Calculated properties

At the GGA-PBEsol level, ordered In0.125Sc0.875N [R-3m] shows a volume of 11.4 Å³/atom.

According to HSE, Si2SO3 [C2] (ordering with C2 symmetry, 38% of pairs unlike) has a volume of 16.2 Å³/atom.

According to GGA-PBEsol, Ta2Nb2CrN5 [P-6m2] has a volume of 10.2 Å³/atom.

According to r²SCAN+rVV10, MoPt3Si5 [P3m1] has a volume of 16.1 Å³/atom.

According to GGA-PBEsol, Zn2SiO4-II (uniaxially strained by -1% along [001]) has a volume of 11.3 Å³/atom. Experiment gives unstrained Zn2SiO4 (R-3) a volume of 12.52 Å³/atom (diffraction).

At the r²SCAN level, Zr2NbSb [Ama2] shows a volume of 20.8 Å³/atom.

According to r²SCAN, Ba2Cr4As4N [Pmmm] (FM spin arrangement) has a volume of 20.8 Å³/atom.

According to GGA-PBEsol, Sc8C2N2Se3S [C2/m] (-4.5% biaxial strain in the (001) plane) has a volume of 14.2 Å³/atom.

According to PET-OMat-S (machine-learned potential), In3BN4 [R-3m] (at 6 GPa) has a volume of 10.8 Å³/atom.

According to SevenNet-l3i5+D3(BJ) (machine-learned potential), ZnGeO3 [Pnma] has a volume of 9.5 Å³/atom.

According to GGA-PBEsol, ordered In0.625Ga0.375Sb [C2/m] has a volume of 25.8 Å³/atom.

At the GGA-PBEsol level, infinite-layer GdNiO2 shows a volume of 11.5 Å³/atom.

According to rVV10, TiRe3S4Se4 [P3m1] has a volume of 20.1 Å³/atom.

According to HSE06+D3, NOCl [Pnma] has a volume of 19.2 Å³/atom.

According to GGA-PBEsol, CaPb2Te3 [P-3m1] has a volume of 32.8 Å³/atom.

According to r²SCAN, TaP [I41md] (uniaxially strained by -0.8% along [110]) has a volume of 15.7 Å³/atom.